We ran SevenNet-0 (machine-learned potential) on tetragonal TiV4Si3 in I4/mcm, No. 140 (biaxially strained by +1.5% in the (001) plane) and found that its strain-induced change in total energy is 5.915 meV per atom and its average in-plane normal stress (+ tensile, − compressive) is 4.554 GPa.
We ran GGA-PBEsol on TaNO in C2/m (+0.75% uniaxial strain along [010]) and found that its calculated minimum vertical band gap is 2.408 eV. In experiments on unstrained TaNO (C2/m), the smallest direct gap is 2.59 eV (powder, optical).